DFT results

orthorhombic La3Ni3Si7(108) (space group Amm2), non-spin-polarized | r2SCAN | surface formation energy: 1.36 J/m2
Cs2HgCd2Te3S (space group C2), no spin | r2SCAN | atomic volume: 37.6 A^3/atom
tetragonal Be5PoTe4 (space group I-4) | r²SCAN+rVV10 | E_f: -0.39 eV atom⁻¹
orthorhombic CdSc2O4 (space group Cmcm) | r2SCAN | density: 5.38 g/cm³ | cohesive energy: 5.98 eV atom⁻¹
TlCuHfS3 (space group Cmcm), temperature: 300 | r2SCAN | lattice thermal conductivity along [001] at room temperature obtained by solving the BTE with r2SCAN force constants: 1.92 W/mK
Zn8TeSe7 (space group F-43m) | r2SCAN | atomic volume: 23.4 A^3/atom
triclinic PbBi6O12 (space group P-1) | HSE06 | calculated energy band gap: 2.12 eV
tetragonal Sr6PbFe4O10Br4Cl2 (space group P-4m2) | r²SCANh | max. atomic moment: 3.75 Bohr magnetons | saturation magnetization: 0.00 T | energy advantage of parallel spin alignment over the best alternative arrangement: -311 meV per magnetic atom
rhombohedral PbSnPoTe (space group R3m), temperature: 300, bands: hse06 | Boltzmann transport at a constant relaxation time (r²SCAN's bands fitted to HSE06's, with spin-orbit coupling) | Seebeck coefficient α (no doping, 300 K): -16 μV K⁻¹
tetragonal In3SbSe2 (space group I4/mmm) | Ziman's formula (on r²SCAN's electron-phonon coupling, with PBEsol's spin-orbit correction) | r2SCAN phonon-limited temperature coefficient of resistivity α at room temperature with any correction for spin-orbit coupling: 0.343 % per K
orthorhombic Ba2ScGaO5 (space group Imma) | r2SCAN | atomic volume: 15.3 A^3/atom
trigonal Nb6V3O11 (space group P-3m1) | r²SCAN+U | max. atomic moment: 2.06 Bohr magnetons | saturation magnetization: 0.00 T | abs((N_↑ − N_↓)/(N_↑ + N_↓)) at EF: 0.00 % | energy advantage of parallel spin alignment over the best alternative arrangement: -14 meV per magnetic atom
monoclinic Ca2Pb3O8 (space group C2/m), temperature: 300 | r2SCAN | lattice thermal conductivity along [001] at room temperature obtained by solving the BTE with r2SCAN force constants: 2.76 W/mK
triclinic W3Si2O13 (space group P-1) | r²SCAN+U | shear modulus G: 44 GPa | elastic modulus (E): 99 GPa
tetragonal TaSi2 (space group I4/mmm) | r2SCAN | net transport spin polarization along the majority-spin direction: 0.00 % | minimum directional plasma frequency: 5.10 eV | largest principal plasma frequency: 6.24 eV | resistivity–MFP product: 12.8 10⁻¹⁶ Ω m² | ρ × λ (best axis): 11.7 10⁻¹⁶ Ω m² | product of bulk resistivity and mean free path along the least favourable axis: 15.6 10⁻¹⁶ Ω m²
trigonal Cs2HfF6 (space group P-3m1) | r²SCAN0 | atomic volume: 19.4 A^3/atom; vs measured: volume = 19.65 Å³/atom (diffraction)